At the PET-OMat-S (machine-learned potential) level, TiCrSe2 (P-31m) (remark: doubtful: it relaxed to a cell whose proportions differ from the given one's by over 8%) shows a volume of 18.1 Å³ per atom.
At the PBEsol level, tetragonal TiZrInGa (P4mm, No. 99) shows a volume of 18.2 Å³ per atom.
According to LDA, orthorhombic K3F2Cl (Immm, No. 71) has a volume of 21.7 Å³ per atom.
At the HSE06 level, cubic HfZrMoIr (F-43m, No. 216) shows a volume of 17.5 Å³ per atom.
At the PBEsol level, trigonal CsNaZn2P2 (P-3m1, No. 164) shows a volume of 23.3 Å³ per atom.
According to vdW-DF3-opt1, rhombohedral Ir4SeS3F4 (R3m, No. 160) has a volume of 16.1 Å³ per atom.
At the LAK level, cubic HgAt (F-43m, No. 216) shows a volume of 52.2 Å³ per atom.
According to AM05, tetragonal BaIr2As2 (I4/mmm, No. 139) has a volume of 20.9 Å³ per atom.
According to PBEsol, Ca2Pd3Zn (R-3m) has a volume of 18.2 Å³ per atom.
According to MS2, hexagonal V2PdN (P6_3/mmc, No. 194) has a volume of 11.5 Å³ per atom.
At the r2SCAN level, monoclinic AlGa3GeAs2Se (Cm, No. 8) shows a volume of 23.3 Å³ per atom.
In experiments on unstrained Ta3Sn (Pm-3n), the volume is 18.36 Å³/atom (diffraction). According to r2SCAN, A15 Ta3Sn (-0.5% [111] uniaxial strain) has a volume of 18.6 Å³ per atom.